KY2Ti2O5S2 (P4/mmm): theory against experiment

Volume: calculated: DFT-r2SCAN 17.01 Å³/atom | experiment: 17.11 Å³/atom (diffraction)